Calculated properties

According to r2SCAN+U, CsCoO2 (Fdd2) has a volume of 18 Å³/atom.

At the r2SCAN+rVV10 level, RbBe2F5 (R3) shows a volume of 14 Å³/atom. Experiment gives RbBe2F5 (P1) a volume of 14.31 Å³/atom (diffraction).

According to r2SCAN+rVV10, Rb2NaAu3Bi2 (R-3m) has a volume of 30 Å³/atom.

According to r2SCAN+U, NaMnCrF6 (P-421m) has a volume of 13 Å³/atom. Experimentally, NaMnCrF6 (P321) has a volume of 12.98 Å³/atom (diffraction).